Computed values

trigonal NbVRuC [P$\bar{3}$m1] by optB88-vdW (remark: doubtful: it includes the strain energy of another functional's geometry) => formation energy -0.4 eV/atom
tetragonal ordered Sn$_{0.5}$Ge$_{0.5}$O$_{2}$ [I$\bar{4}$m2], -0.8% biaxial strain in the (001) plane by r2SCANh => calculated smallest direct gap 3.579 eV
tetragonal Mg$_{2}$Zn$_{2}$SeTe$_{3}$ [P$\bar{4}$m2] by r2SCAN (remark: without LO-TO splitting) => highest zone-center phonon frequency 311 cm-1
pyrite-type PbO$_{2}$ by WC => formation energy -0.9 eV/atom; vs experiment: PbO2 (rutile, P42/mnm): formation enthalpy = -277 kJ/mol, or -0.957 eV/atom (298 K)
tetragonal HfZrTa$_{2}$Si$_{2}$ [I4mm] by rVV10 => volume 18 Å³/atom
trigonal Hf$_{2}$Nb$_{2}$VN$_{5}$ [P3m1] by PBEsol (remark: without LO-TO splitting) => highest zone-center phonon frequency 620 cm-1
orthorhombic TiMoRu$_{2}$ [Cmcm], on the lattice of TiTaRu2 by r2SCAN+SOC => density of states within about 0.2 eV of the Fermi level 0.906 states/eV per atom
cubic ScAgCuSn [F$\bar{4}$3m] by r2SCAN+rVV10 => density of states within about 0.2 eV of the Fermi level 0.297 states/eV per atom, mean Fermi velocity 8.066 10⁵ m/s
Sc2SbBi [P63/mmc], +1.5% biaxial strain in the (0001) plane, other dimensions held by HSE06 (remark: without LO-TO splitting) => highest zone-center phonon frequency 252 cm-1
orthorhombic Fe$_{3}$MnB$_{2}$ [Fmm2] by PBEsol (remark: without LO-TO splitting) => highest zone-center phonon frequency 595 cm-1
tetragonal VSb$_{2}$ [I4/mcm], -3% biaxial strain in the (110) plane by SG4 (remark: without LO-TO splitting) => highest zone-center phonon frequency 289 cm-1
trigonal Rh$_{2}$CuAl$_{9}$ [P$\bar{3}$m1] by HSE12s => volume 15 Å³/atom
Ag4Pd2GaAl [P-6m2] by optB86b-vdW => density of states within about 0.2 eV of the Fermi level 0.397 states/eV per atom
tetragonal Ti$_{4}$CuAg [P4/mmm] by r2SCAN => volume 16 Å³/atom
wurtzite GaP, +1.5% biaxial strain in the (10-10) plane by r2SCAN+D3(BJ)-ATM => energy relative to the unstrained cell 5.513 meV/atom, mean in-plane stress, positive in tension 2.876 GPa
MgLa2Y [P4mm] by HSE06 => volume 34 Å³/atom
triclinic MgGaAlSe$_{3}$Te [P1] by PBEsol => mean electron effective mass 0.20 m_e
monoclinic LaSeO$_{3}$Cl [P2$_{1}$/m] by HISS => lowest optical phonon at the zone centre (negative if imaginary) 38.63 cm⁻¹
La2PdIrMg4 [Amm2] by HSE12+SOC => density of states within about 0.2 eV of the Fermi level 0.450 states/eV per atom
tetragonal Zr$_{4}$TiGa [P4/mmm] by MACE-MPA-0 (machine-learned potential) (remark: doubtful: it relaxed to a cell whose proportions differ from the given one's by over 8%) => bulk modulus 104 GPa
WC-type RuB, -2% biaxial strain in the (10-10) plane by AM05 => density of states within about 0.2 eV of the Fermi level 0.286 states/eV per atom, mean Fermi velocity 6.559 10⁵ m/s, energy relative to the unstrained cell 19.07 meV/atom, mean in-plane stress, positive in tension -15.60 GPa
hexagonal VS [P$\bar{6}$m2] by PBEsol => volume 13 Å³/atom; vs experiment: VS (P63/mmc): volume = 14.21 Å³/atom (diffraction)
rhombohedral SrCO$_{3}$ [R3m], -2.25% biaxial strain in the (11-20) plane by LDA => calculated band gap 4.3 eV
cobalt tantalum oxide (CoTaO3) [R-3], with the lattice vectors of CoVO3 by r2SCAN => lowest optical phonon at the zone centre (negative if imaginary) 110.2 cm⁻¹
orthorhombic ScVO$_{4}$ [Cmcm] by LDA => mean electronic relative permittivity 4.535, long-wavelength refractive index (mean over directions) 2.130
trigonal ordered KSe$_{0.25}$S$_{0.75}$ [P3m1] by AM05 => formation energy -0.9 eV/atom
Al2NP [P3m1], +0.8% biaxial strain in the (11-20) plane by PBEsol => volume 15 Å³/atom
CrB-type CaSi [Cmcm] by r2SCAN => density of states within about 0.2 eV of the Fermi level 0.383 states/eV per atom, mean Fermi velocity 3.773 10⁵ m/s, Drude plasma energy (mean over directions) 2.685 eV, resistivity times mean free path, ρλ (mean over directions) 32.09 10⁻¹⁶ Ω m²
tetragonal NbPt$_{2}$ [I4/mmm] by BLYP => calculated band gap 0.0 eV
hexagonal MoVN$_{2}$ [P$\bar{6}$] by r2SCAN => density of states within about 0.4 eV of the Fermi level 0.463 states/eV per atom
orthorhombic LiMgTlO$_{3}$ [Imm2] by r2SCAN => density 7.060 g/cm³, mean distance to the nearest neighbour 2.094 Å, lattice constant a 3.186 Å, lattice constant b 4.261 Å, lattice constant c 9.829 Å, mean distance from the Tl site to its 6 nearest neighbours 2.281 Å
Mo2Ru3 [I4/mmm] by PET-OMat-S (machine-learned potential) (remark: doubtful: the cell is unstable against strain in DFT) => elastic constant C11 227.3 GPa, elastic constant C12 357.4 GPa, elastic constant C13 195.3 GPa, elastic constant C33 309.2 GPa, elastic constant C44 92.48 GPa